Simulation summary

At the PBEsol level, PbGe₃Se₄ in Cm (remark: doubtful: the gap is so narrow that the bands may be crossed or inverted) shows a calculated band gap of 0.13 eV. At the PBEsol level, ScMoAs₂ in P6̄m2 (at 7.5 GPa) shows a mean density of states in a window of roughly ±0.2 eV centred on E_F of 0.700 states/eV per atom. At the PET-OMAD-S (machine-learned potential) level, FeSi-type CoSi (-0.5% biaxial strain in the (001) plane) shows a lowest optical-branch frequency at the BZ center (negative for an imaginary mode) of 188.6 cm-1. According to HSE06@PBE, a 2D form of ordered In₀.₇₅Ga₀.₂₅Se has a calculated band gap of 2.38 eV. At the WC level, CoNiSe2 in P-3m1 (+2% biaxial strain in the (0001) plane, other dimensions held) shows a mean density of states in a window of roughly ±0.2 eV centred on E_F of 0.870 states/eV per atom and a mean magnitude of the group velocity on the Fermi surface of 3.225 10⁵ m/s. At the PBE level, VWSe5 in Pmn21 (at 2.5 GPa) shows an atomic volume of 28.2 A^3/atom. At the LDA level, InAl₅N₅As in P3m1 (remark: doubtful: it includes the strain energy of another functional's geometry) shows a ΔE_f of -1.08 eV per atom. At the PBEsol level, InGaAlAs₃ in P3m1 shows a second-order elastic constant C33 of 130.4 GPa, a second-order elastic constant C44 of 30.83 GPa, a Poisson's ratio ν_H in the Hill approximation of 0.270, an empirical Vickers hardness estimate of 5.297 GPa, an aggregate compressional wave velocity V_P of 4.760 km/s and a shear sound speed (polycrystalline) of 2.671 km/s. According to PET-OMat-S (machine-learned potential), Zr₂Ti₂CrN₅ in Immm (+3% uniaxial strain along [100]) has an atomic volume of 10.8 A^3/atom. At the PET-OMAD-S+D3(BJ) (machine-learned potential) level, Ga4Te2SeS in P3m1 shows a bulk modulus K of 37 GPa. At the vdW-DF2 level, ordered ScTe₀.₅Se₀.₅ in P3m1 (+1.6% biaxial strain in the (0001) plane) (remark: doubtful: the average over energy may be far from the value at the Fermi level itself, and can even change the other way) shows a mean density of states in a window of roughly ±0.4 eV centred on E_F of 0.619 states/eV per atom. At the PBEsol level, ilmenite-type MnSnO₃ (at 3 GPa) shows a ΔV/V_0 of -1.859 %. According to PET-OMAD-S (machine-learned potential), WAs in I4₁md has an atomic volume of 16.0 A^3/atom. According to PBEsol, Hg in P6₃/mmc has a mass density of 14.05 g/cm³, a mean nearest-neighbour distance of 3.205 Å, a unit-cell parameter c of 5.203 Å and an avg. NN distance at the Hg site (12 neighbors) of 3.225 Å. When Hg (solid, R-3m) is measured, the density is 14.19 g/cm³ (frozen solid). At the PBE+D3(BJ) level, a 2D form of SnBiSbTe₄ shows a calculated smallest valence-to-conduction band gap at the same k-point of 0.831 eV. According to HSE03, LaCrTeO6 in P-31c has a net spin moment of 0.33 μ_B/atom. At the PBE level, EuMnSb2 in I4/mmm (remark: not the ground state) shows a ΔE_f of -0.50 eV per atom. According to GFN1-xTB (tight binding), Mo₆SbSe₈ in R3̄ (remark: without LO-TO splitting) has a highest optical phonon frequency at Γ of 289 cm-1. According to r²SCAN, Al₄Hf₃C₆ in R3̄m (+1.5% biaxial strain in the (0001) plane) has a calculated band gap of 0.00 eV. According to SevenNet-l3i5 (machine-learned potential), spinel Ni₃S₄ (-1.6% biaxial strain in the (001) plane) has an atomic volume of 14.7 A^3/atom. In the lab, unstrained Ni3S4 (Fd-3m) shows a volume of 16.05 Å³/atom (diffraction). According to HSE06@PBE, CdSnO₃ in C2/m has a calculated band gap of 2.33 eV. Measurements on CdSnO3 (perovskite) find a band gap of 3.0 eV. At the PBEsol level, Ni₃Fe in R3̄m (-2% uniaxial strain along [11-20]) shows an atomic volume of 10.5 A^3/atom. In the lab, unstrained Ni3Fe (Pm-3m) shows a volume of 11.14 Å³/atom (diffraction). According to PBEsol, Au3InBi in P2/m (remark: doubtful: the k-mesh, or the interpolation on it, may be too coarse) has a mean density of states in a window of roughly ±0.2 eV centred on E_F of 0.325 states/eV per atom. At the WC level, Na₄SiCO₆ in C2 shows a conduction-band effective mass of 0.56 mₑ.